DFT results

| Compound | Symmetry | Case | Theory | Remark | Result | lab value |
|---|---|---|---|---|---|---|
| ScAgZrSe4 | No. 74 | - | HSE06 hybrid DFT | doubtful: it includes the strain energy of another functional's geometry | formation energy -1.4 eV/atom | - |
| tetragonal scheelite BiVO4 | I41/a | - | HSE06 hybrid DFT | - | theoretical E_g 3.4 eV | - |
| BaMgNH | No. 186 | - | DFT-LDA | - | volume 17 Å^3/atom | - |
| Sc2O3 | No. 148 | - | rigid-ion Morse (force field) | - | volume 12 Å^3/atom | Sc2O3 (Ia-3): volume = 11.96 Å³/atom (diffraction) |
| PbFI | - | sheet, +1% uniaxial strain in its plane, at right angles to a shortest lattice vector | rMS-RPBEl | - | theoretical E_g^dir 3.071 eV | - |
| IrAl8 | No. 139 | - | DFT (PBEsol) | - | volume 15 Å^3/atom | - |
| N | No. 12 | - | HSE06+D3 | - | longest N bond length in the first coordination shell 1.102 Å | - |
| K3AlF6 | Fm-3m | started as Fm-3m | GW (G₀W₀@PBE) | - | theoretical E_g 10.2 eV | - |
| RhCo2Ir2Al5 | No. 123 | - | DFT (PBEsol) | without LO-TO splitting | top zone-centre optical mode 447 cm^-1 | - |
| KAg2PS4 | No. 121 | - | DFT-LDA | - | theoretical E_g^dir 1.648 eV | - |
| Ti4Si5Ge3 | No. 8 | - | rMS-RPBEl | doubtful: it includes the strain energy of another functional's geometry | formation energy -0.5 eV/atom | - |
| Ti3As | No. 223 | - | r2SCAN meta-GGA | - | D_calc 5.777 g/cm^3; average distance from each atom to its closest neighbor 2.578 Å; cell length a 5.008 Å; average Ti-site bond length (14 nearest neighbors) 2.910 Å | - |
| TaW4CrN6 | No. 187 | - | MACE-MPA-0 (machine-learned potential) | - | B_0 371 GPa | - |
| MnPd3Ag4 | Immm | - | MACE-MPA-0 (machine-learned potential) | - | B_0 108 GPa | - |
| TaWRh4Ni2 | No. 1 | - | HSE06 hybrid DFT | - | near-Fermi-level density of states (DOS, window half-width ≈ 0.4 eV) 0.456 states/eV per atom | - |
| GaBN2 | No. 160 | - | r2SCAN meta-GGA | - | volume 9 Å^3/atom | - |
| W3Ir2Ni | P4/mmm | - | r2SCAN meta-GGA | - | volume 14 Å^3/atom | - |
| SbCl5 | No. 194 | - | r2SCAN+D3(BJ) | doubtful | orientationally averaged effective hole mass (harmonic average) 3.829 mₑ | - |
| Cd2Cu5S7 | No. 160 | - | PET-OMat-S (machine-learned potential) | - | B_0 70 GPa | - |
| MoS3 | No. 62 | +2.4% biaxial strain parallel to (001), zero out-of-plane strain | rev-vdW-DF2 | - | orientationally averaged effective hole mass (harmonic average) 1.188 mₑ; energy difference ΔE with respect to the unstrained lattice 4.717 meV per atom; mean biaxial stress (tension positive) 1.454 GPa | - |
| Mg4ZrNbFe2Rh8 | No. 139 | - | PET-OMat-S (machine-learned potential) | - | lowest Γ-point phonon frequency excluding acoustic modes (imaginary reported as negative) 111.7 cm^-1 | - |
| SrCaOsH6 | No. 216 | - | DFT (PBEsol) | - | volume 11 Å^3/atom | - |
| Zr2Ru3CoSi2Ge | No. 38 | - | PET-OMat-S (machine-learned potential) | - | formation energy -0.6 eV/atom | - |
| NbMo2Se4Te2 | P-6m2 | - | HSE06+D3(BJ) | doubtful: it includes the strain energy of another functional's geometry | formation energy -0.6 eV/atom | - |